Simulation summary

We ran r²SCAN on a cadmium-for-gallium substitution in tetragonal BaMgGa (P4/nmm) (1/8 substitution) and found that its electronic DOS in a window of about ±0.4 eV centered on the Fermi energy is 0.670 states/eV per atom.
We ran r²SCAN on monoclinic Y4SnTe4 (C2/m) and found that its V/N is 33.2 A^3/atom.
We ran vdW-DF-C09 on I substituting for Te (6-fold site) in a sheet of Bi3Te4 (25% I) (remark: doubtful) and found that its electronic DOS in a window of about ±0.4 eV centered on the Fermi energy is 0.582 states/eV per atom.
We ran r²SCAN on a neutral boron interstitial defect in triclinic Hf5Ta2C7 (P-1) (28-atom supercell, elemental reference states) and found that its formation enthalpy is 3.85 eV.
When monoclinic K2HOBr (P21/m) is calculated with r²SCAN, the length of lattice vector a is 6.695 Å, the cell length b is 4.248 Å, the c is 8.464 Å, the ρ_calc is 2.542 g/cm^3, the average nearest-neighbour interatomic distance is 2.053 Å and the interaxial angle β in the conventional cell is 108.1 °. As measured, K2HOBr (P21/m) has a = 6.724, b = 4.272, c = 8.442 Å (single crystal, single-crystal X-ray diffraction, on the paper's own axes).
We ran PBEsol on Fe4NiAl3 (Cmmm) (remark: doubtful: the cell and its end members may not have kept one structure) and found that its formation energy referenced to the Cmmm phases of Fe5Al3 and Ni5Al3 is 123.7 meV/atom.
When the (100) surface of MoMn2B4 (Immm) (4.5 Å film) is calculated with PBEsol, the electronic DOS in a window of about ±0.2 eV centered on the Fermi energy is 0.574 states/eV per atom, the spin polarization around the Fermi energy is 25.82 % and the largest local spin magnetic moment μ_spin is 2.478 Bohr magnetons.
When Nb2AlW12 (I4/m) is calculated with PBEsol+DMFT, the largest persistent d-electron local moment in the paramagnet is 0.032 Bohr magnetons, the largest instantaneous d-electron local moment is 1.696 Bohr magnetons and the QP mass enhancement is 1.011.
When neutral sulfur on the selenium site (site 3 of 3) in hexagonal Nb2SSe3 (P-6m2) (36-atom host supercell) is calculated with GFN1-xTB (tight binding), the electronic DOS in a window of about ±0.4 eV centered on the Fermi energy is 1.131 states/eV per atom.
When a zinc-for-titanium substitution in Heusler TiCu2Al (1/8 substitution) is calculated with PBEsol, the electronic DOS in a window of about ±0.4 eV centered on the Fermi energy is 0.419 states/eV per atom.
We ran PBEsol on a neutral H interstitial in Y2MnNiO6 (C2/m) (40-atom cell, from the pure elements) and found that its formation enthalpy is 3.03 eV.
When a gallium-for-antimony substitution in cubic ScNi2Sb (Fm-3m) (1/8 substitution) is calculated with optB88-vdW, the substitutional energy is -0.49 eV.
We ran HISS+SOC on a phosphorus-for-antimony substitution (site 2 of 2) in rhombohedral CaSb (R3m) (1/16 substitution) and found that its calculated energy gap between occupied and unoccupied states is 0.000 eV.
We ran r2SCAN+D3(BJ) on a 2D sheet of monoclinic HfSn2S4Se2 (C2/m) (1-layer-thick film) and found that its m_h* (harmonic average over directions) is 0.250 m_e.
We ran LDA on a lithium-for-indium substitution in B1 indium monoselenide (1/16 substitution) (remark: doubtful: it includes the strain energy of another functional's geometry) and found that its substitutional energy is -1.59 eV.
We ran r²SCAN on tetragonal CoMg2In2 (P4/mmm) and found that its ρ_calc is 4.906 g/cm^3, its average nearest-neighbour interatomic distance is 2.617 Å, its length of lattice vector a is 4.885 Å, its c is 4.782 Å, its mean interatomic distance between indium and its 2 nearest neighbouring atoms is 2.443 Å and its mean interatomic distance between magnesium and its 2 nearest neighbouring atoms is 2.905 Å.